Calculated properties

1. Cd6SSe5 (Cm), neutral Se-site vacancy (VSe) (site 5 of 5), supercell of 24 atoms: r2SCAN calculated max. energy gap near EF 1.454 eV, calculated highest occupied to lowest unoccupied eigenvalue gap 1.454 eV
2. W4S5Se3 (P1), neutral antisite Se on the S sublattice (SeS) (site 5 of 5), supercell of 24 atoms: PBE+D3(BJ) average outward relaxation of the first-neighbor shell around the defect 0.023 angstrom, maximum change in position of a host atom 0.038 angstrom
3. HfSnO4 (P21/c): PBEsol separation of the closest pair of atoms 2.058 angstrom
4. Co2GaAl(110) surface (P4/mmm), slab thickness = 6.1 Å: PBE density of electronic states g(E) within roughly 0.2 eV on either side of the Fermi level 0.958 states/eV per atom
5. InGaAsBi (R3m): r²SCAN+D4 (remark: doubtful: it includes the strain energy of another functional's geometry) formation energy per atom -0.19 eV atom⁻¹
6. Ge2SnSiO8 (Pm): LDA (remark: doubtful: it includes the strain energy of another functional's geometry) formation energy per atom -2.23 eV atom⁻¹
7. Li3AlGa2S6 (C2): r²SCAN+D3(BJ)-ATM (remark: doubtful: it includes the strain energy of another functional's geometry) mixing energy relative to LiAlS2 and LiGaS2 in the P-4m2 structure 1.596 meV/atom
8. Pb3SSe2(11-20) surface (P-3m1), slab thickness = 6.5 Å: r2SCAN (remark: doubtful: the gap is so narrow that the bands may be crossed or inverted) calculated min. direct gap 0.243 eV
9. Al5InP3As3 (Cm): PBEsol harmonic average of the effective mass of holes over crystal directions 0.244 m₀, arithmetic mean of the Voigt and Reuss shear moduli 39.89 GPa, VRH Young's modulus 101.8 GPa
10. Heusler TiCo2Sn(110) surface, slab thickness = 4.2 Å: r2SCAN (remark: doubtful) WF 4.28 eV
11. Ba2ZrSnO6 (Fm-3m): PBEsol compression modulus 159 GPa
12. GeBi3SbTe7 (P3m1), neutral Te self-interstitial (Te_i), supercell of 36 atoms: r²SCAN+rVV10 maximum change in position of a host atom 1.083 angstrom
13. Cd5ZnSe6 (R3), neutral Cd-site vacancy (VCd) (site 3 of 3), supercell of 24 atoms: AM05 (remark: doubtful: the moment doesn't fit the electron count, so bands are partly filled on this k-mesh) net spin magnetisation per cell 1.356 μ_B, maximum local spin moment 0.175 μ_B
14. Li2NbBiO6 (R-3): HSE06@PBE calculated band gap 2.99 eV
15. Ni: vdW-DF-cx atomic volume 10.4 Å³ per atom; vs experiment: volume 10.94 Å³/atom (diffraction)
16. La2Mg17 (R-3m), Lu-for-La substitution (LuLa), 1 of 4 replaced: r2SCAN substitutional energy 1.18 eV
17. ScCu3In2O6(010) surface (C2/m), slab thickness = 9.8 Å: PBE (remark: doubtful: it includes the strain energy of another functional's geometry) surface energy γ 0.84 J/m²
18. Ni3Sn2Sb2 (C2/m), (001) surface, 5.1 Å film: r2SCAN WF 4.32 eV
19. InCu7O4 (C2/m), neutral Cu self-interstitial (Cu_i), 24-atom cell, μi = μi(pure element): PBE+D3 (remark: doubtful: it includes the strain energy of another functional's geometry) E_form 1.22 eV
20. D022 TiAl3, Hf-for-Ti substitution (HfTi), 1 of 9 replaced: r2SCAN a-axis length 3.834 angstrom, unit cell dimension c 8.589 angstrom, doped-site bond distance d_avg, averaged over the 12 nearest neighbours 2.853 angstrom, per-atom volume change ΔV/V0 1.025 %
21. CsKSe(110) surface (F-43m), slab thickness = 14.2 Å: HSEsol conduction band minimum below the vacuum level 1.52 eV
22. ZrTi3Si8 (Amm2), Ge-for-Si substitution (GeSi) (next to 2 Si and 4 Ti), 6.25% Ge-doped: PBEsol density of electronic states g(E) within roughly 0.4 eV on either side of the Fermi level 0.290 states/eV per atom
23. chalcopyrite AgGaS2(110) surface (I-42d), slab thickness = 8.0 Å: HSE06@PBE VBM depth below vacuum 6.77 eV
24. HfZr2TiS6O2 (C2): r2SCAN (remark: doubtful: it includes the strain energy of another functional's geometry) formation energy per atom -1.90 eV atom⁻¹
25. Pb2ZrHfO6 (Pmm2): PBEsol a-axis length 4.111 angstrom, lattice constant b 8.223 angstrom, unit cell dimension c 4.218 angstrom, D_calc 9.086 g/cc, average nearest-neighbor distance 2.131 angstrom, average distance d_avg from Hf to the 5 nearest atoms 2.058 angstrom
26. In2AlN3 (P3m1), neutral In vacancy (site 2 of 2), 24-atom cell: r2SCAN average outward relaxation of the first-neighbor shell around the defect 0.130 angstrom, maximum change in position of a host atom 0.183 angstrom
27. MnO (R-3m), neutral O-site vacancy (VO), supercell of 28 atoms: PBE (remark: doubtful) net spin magnetisation per cell 0.000 μ_B
28. Si2N2O, (010) film, about 8 Å thick, with antimony in place of the outermost nitrogen: PBE+D3 VBM depth below vacuum 4.03 eV
29. CdCl2-type CoCl2, sheet, 3L: rev-vdW-DF2 (remark: doubtful: the gap is so narrow that the bands may be crossed or inverted) calculated band gap 0.09 eV; vs experiment: CoCl2 (R-3m): band gap 3.9 eV (film, 1 layer, scanning tunnelling spectroscopy at low temperature)
30. In5P4As(100) surface (Imm2), slab thickness = 6.4 Å: r2SCAN VBM depth below vacuum 5.37 eV
31. Mo3TeSe5, sheet: PET-OMAD-S (machine-learned potential) (remark: doubtful: the cell and its end members may not have kept one structure) mixing energy relative to isostructural MoTe2 and MoSe2 sheets 4.660 meV/atom
32. SnGeSSe3 (P3m1), -1.6% biaxial strain in the (0001) plane: PBE+D3(BJ) a-axis length 3.623 angstrom, unit cell dimension c 12.00 angstrom